Calculations on c-BP (+2.25% [110]/[001] shear strain) with revPBE yield a calculated minimum direct energy gap of 3.130 eV. In experiments on BP (F-43m), the smallest direct gap is 4.25 eV (film, photo- and electroreflectance).